{"compound": "Li2TiSiO5", "space_group": "P4/nmm", "measured": "a = 6.438, c = 4.4 Å (X-ray powder diffraction)", "method": "GGA-PBEsol", "lattice constant a [Å]": 6.434, "cell length c [Å]": 4.389}
{"compound": "rhombohedral graphite (C)", "space_group": "R-3m", "measured": "a = 2.46, c = 10.1 Å (graphite, rhombohedral (β)); C (graphite, P63/mmc): density = 2.25 g/cm³ (fibre)", "method": "rVV10", "lattice constant a [Å]": 2.470, "cell length c [Å]": 10.12, "D_calc [g/cm^3]": 2.237, "mean nearest-neighbour distance [Å]": 1.426, "average layer spacing d_avg [Å]": 3.374}
{"compound": "ordered Sn₀.₂Ge₀.₈S₀.₂Te₀.₈", "space_group": "Cm", "system": "Bi incorporated on the Te sublattice (site 4 of 4), 1 of 12 replaced", "method": "rVV10", "lattice constant a [Å]": 7.337, "unit-cell parameter b [Å]": 4.210, "cell length c [Å]": 18.89, "average distance from the impurity site to the 3 nearest atoms [Å]": 2.883, "relative variation of the volume per atom [%]": 0.504}
{"compound": "In₂GaP₃", "space_group": "P3m1", "system": "Mg incorporated on the In sublattice (site 2 of 2), 1 of 8 replaced", "method": "GGA-PBEsol", "lattice constant a [Å]": 4.027, "cell length c [Å]": 9.996, "average distance from the impurity site to the 4 nearest atoms [Å]": 2.488, "relative variation of the volume per atom [%]": -0.689}
{"compound": "ordered Mg₀.₅Zn₀.₅O", "space_group": "P4/mmm", "system": "Li incorporated on the Zn sublattice, doped at 1 in 8, biaxially strained by -1.5% in the (001) plane", "method": "GGA-PBEsol", "lattice constant a [Å]": 2.959, "cell length c [Å]": 4.256, "average distance from the impurity site to the 6 nearest atoms [Å]": 2.132, "relative variation of the volume per atom [%]": -0.922}
{"compound": "GaAl4P5", "space_group": "Cm", "method": "GGA-PBEsol", "lattice constant a [Å]": 12.82, "unit-cell parameter b [Å]": 3.865, "cell length c [Å]": 9.465}
{"compound": "NaCl-type MgSe", "measured": "a = 5.45 Å (rock-salt, 298 K), density = 4.2 g/cm³ (rock salt)", "method": "GGA-PBE", "lattice constant a [Å]": 5.508, "D_calc [g/cm^3]": 4.105, "mean nearest-neighbour distance [Å]": 2.754, "mean bond length at the Mg site for 6-fold coordination [Å]": 2.754}
{"compound": "LaY₃O₆", "space_group": "P3m1", "method": "r²SCAN", "lattice constant a [Å]": 3.731, "cell length c [Å]": 11.83}
{"compound": "In2GaP2As", "space_group": "P3m1", "system": "Si substituting for As (next to 3 Ga and 1 In), 25% Si", "method": "GGA-PBEsol", "lattice constant a [Å]": 4.073, "cell length c [Å]": 20.38, "average distance from the impurity site to the 4 nearest atoms [Å]": 2.507, "relative variation of the volume per atom [%]": -0.408}
{"compound": "Mn₄Al₁₁", "space_group": "P1̄", "system": "Zn incorporated on the Al sublattice (site 3 of 6), 1 of 22 replaced", "method": "GGA-PBEsol", "lattice constant a [Å]": 4.981, "unit-cell parameter b [Å]": 5.008, "cell length c [Å]": 8.695, "average distance from the impurity site to the 12 nearest atoms [Å]": 2.700, "relative variation of the volume per atom [%]": 0.021}
{"compound": "W2MoSi6", "space_group": "C222", "system": "Sb substituting for Si (next to 3 Mo, 5 Si and 2 W), 1 in 24", "method": "GGA-PBEsol", "lattice constant a [Å]": 4.605, "unit-cell parameter b [Å]": 7.997, "cell length c [Å]": 6.651, "average distance from the impurity site to the 10 nearest atoms [Å]": 2.713, "relative variation of the volume per atom [%]": 2.074}
{"compound": "HfTiSi4", "space_group": "Amm2", "method": "GGA-PBEsol", "lattice constant a [Å]": 3.597, "unit-cell parameter b [Å]": 3.582, "cell length c [Å]": 13.89, "D_calc [g/cm^3]": 6.283, "mean nearest-neighbour distance [Å]": 2.520, "shortest interatomic contact [Å]": 2.400}
{"compound": "Fe₃HgC", "space_group": "Pm3̄m", "method": "GGA-PBE", "lattice constant a [Å]": 3.927, "D_calc [g/cm^3]": 10.42, "mean nearest-neighbour distance [Å]": 2.126, "mean bond length at the Hg site for 12-fold coordination [Å]": 2.777}
{"compound": "CeLaTe₆", "space_group": "Amm2", "method": "PBE+D3(BJ)", "lattice constant a [Å]": 4.367, "unit-cell parameter b [Å]": 4.356, "cell length c [Å]": 25.46, "D_calc [g/cm^3]": 7.164, "mean nearest-neighbour distance [Å]": 3.152, "average layer spacing d_avg [Å]": 12.73}
{"compound": "ordered Ge₀.₅Si₀.₅C", "space_group": "P3m1", "system": "with -1% equibiaxial strain applied parallel to (0001)", "method": "GGA-PBEsol", "lattice constant a [Å]": 3.118, "cell length c [Å]": 10.36}
{"compound": "LiMnVO₄", "space_group": "Cmcm", "system": "N incorporated on the O sublattice (4-fold site), N doping level: 4.17%", "method": "r²SCAN", "remark": "not the ground state", "lattice constant a [Å]": 5.730, "unit-cell parameter b [Å]": 8.563, "cell length c [Å]": 6.298, "mean nearest-neighbor distance dNN of the dopant site [Å]": 1.785, "relative variation of the volume per atom [%]": -1.035}
{"compound": "NbSSe", "space_group": "P-6m2", "system": "Cl substituting for Se, 1 in 8", "method": "PBE+D3(BJ)", "lattice constant a [Å]": 3.350, "cell length c [Å]": 12.27, "average distance from the impurity site to the 3 nearest atoms [Å]": 2.560, "relative variation of the volume per atom [%]": -0.204}
{"compound": "Re₂C", "space_group": "P6₃/mmc", "system": "P incorporated on the C sublattice, 1 of 8 replaced", "method": "r²SCAN", "lattice constant a [Å]": 2.876, "cell length c [Å]": 9.921, "average distance from the impurity site to the 6 nearest atoms [Å]": 2.265, "relative variation of the volume per atom [%]": 2.893}
{"compound": "LaAu₃", "system": "(0001)-oriented film, ~7 Å thick", "method": "GGA-PBEsol", "lattice constant a [Å]": 6.504, "mean nearest-neighbour distance [Å]": 2.947, "vertical distance between the top and bottom atoms [Å]": 4.649}
{"compound": "NbMo3S8", "space_group": "Pmm2", "method": "PBE+D3(BJ)", "lattice constant a [Å]": 3.190, "unit-cell parameter b [Å]": 11.90, "cell length c [Å]": 5.528}
{"compound": "Bi₃Te₂Se", "space_group": "P3m1", "method": "PBE+D3(BJ)", "lattice constant a [Å]": 4.355, "cell length c [Å]": 23.42}
{"compound": "CsCl-type LiHg", "space_group": "Pm3̄m", "system": "Zr incorporated on the Li sublattice, 1 of 16 replaced", "method": "r²SCAN", "lattice constant a [Å]": 3.317, "average distance from the impurity site to the 8 nearest atoms [Å]": 2.939, "relative variation of the volume per atom [%]": 2.108}
{"compound": "GeP", "space_group": "C2/m", "measured": "a = 15.14, b = 3.638, c = 9.19 Å (on the paper's own axes); GeP (tetragonal high-pressure phase (distorted NaCl), quenched, I4mm): density = 4.9 g/cm³ (X-ray density)", "method": "PBE+D3(BJ)", "lattice constant a [Å]": 14.46, "unit-cell parameter b [Å]": 3.683, "cell length c [Å]": 8.980, "D_calc [g/cm^3]": 4.352, "mean nearest-neighbour distance [Å]": 2.368, "β angle of the conventional unit cell [°]": 97.39}
{"compound": "CrMn₂O₆", "system": "Sb incorporated on the Cr sublattice in a sheet, 1 of 4 replaced", "method": "GGA-PBE", "lattice constant a [Å]": 5.075, "vertical distance between the top and bottom atoms [Å]": 1.989, "average distance from the impurity site to the 6 nearest atoms [Å]": 2.011, "change in the in-plane area per atom [%]": 2.213}
{"compound": "CoFe", "space_group": "R-3m", "measured": "CoFe (phase not stated): density = 8031 kg/m³", "method": "GGA-PBEsol", "lattice constant a [Å]": 2.490, "cell length c [Å]": 12.15, "D_calc [g/cm^3]": 8.762, "mean nearest-neighbour distance [Å]": 2.484, "shortest interatomic contact [Å]": 2.484}
{"compound": "Sr2NiWO6", "space_group": "I4/m", "system": "Cl substituting for O (6-fold site), 1 in 18", "method": "GGA-PBEsol", "lattice constant a [Å]": 5.529, "cell length c [Å]": 8.247, "average distance from the impurity site to the 2 nearest atoms [Å]": 2.364, "relative variation of the volume per atom [%]": 4.676}
{"compound": "SiO₂", "space_group": "P1", "system": "B incorporated on the Si sublattice (site 2 of 4), 1 of 8 replaced", "method": "GGA-PBEsol", "lattice constant a [Å]": 4.831, "unit-cell parameter b [Å]": 6.762, "cell length c [Å]": 7.033, "average distance from the impurity site to the 4 nearest atoms [Å]": 1.463, "relative variation of the volume per atom [%]": -7.707}
{"compound": "rutile VO₂", "space_group": "P4₂/mnm", "measured": "a = 4.54 Å (rutile, X-ray diffraction), density = 4.65 g/cm³ (C4 (rutile type))", "method": "GGA-PBEsol", "lattice constant a [Å]": 4.540, "cell length c [Å]": 2.807, "D_calc [g/cm^3]": 4.762, "mean nearest-neighbour distance [Å]": 1.907, "shortest interatomic contact [Å]": 1.907}
{"compound": "ordered Ta₀.₂Nb₀.₈N", "space_group": "P6̄m2", "system": "Ti incorporated on the Ta sublattice, 1 of 4 replaced", "method": "r²SCAN", "lattice constant a [Å]": 2.947, "cell length c [Å]": 14.35, "average distance from the impurity site to the 6 nearest atoms [Å]": 2.215, "relative variation of the volume per atom [%]": -0.496}
{"compound": "TiPdSi2", "space_group": "P21/m", "method": "GGA-PBEsol", "lattice constant a [Å]": 4.880, "unit-cell parameter b [Å]": 3.521, "cell length c [Å]": 6.872, "D_calc [g/cm^3]": 5.929, "mean nearest-neighbour distance [Å]": 2.423, "β angle of the conventional unit cell [°]": 93.45}
{"compound": "MoVS2Te2", "space_group": "P-6m2", "system": "Cl substituting for S, 25% Cl", "method": "PBE+D3(BJ)", "lattice constant a [Å]": 3.280, "cell length c [Å]": 13.09, "average distance from the impurity site to the 3 nearest atoms [Å]": 2.586, "relative variation of the volume per atom [%]": 1.769}
{"compound": "ordered Ta₀.₅Nb₀.₅P", "space_group": "Pmm2", "method": "GGA-PBEsol", "lattice constant a [Å]": 3.286, "unit-cell parameter b [Å]": 3.317, "cell length c [Å]": 5.693}